Computed values

- TaSeCl (space group P31m): vdW-DF-cx E$_{f}$ -1.0 eV atom⁻¹
- 2H-MoTe$_{2}$ (space group P6$_{3}$/mmc): r2SCAN+rVV10 E$_{f}$ -0.3 eV atom⁻¹ [expt.: MoTe2 (P21/m): formation enthalpy = -0.2902 eV/atom (powder, 298.15 K, quoted from O'Hare and Hope)]